rhombohedral Bi<sub>3</sub>GaO<sub>6</sub> (#146); r²SCAN+rVV10; formation energy from the elements -1.4 eV atom⁻¹
cotunnite-type uranium dioxide; r²SCAN+U; formation energy from the elements -3.6 eV atom⁻¹ [lab value: UO2 (Fm-3m): formation enthalpy = -1085 kJ/mol (298 K)]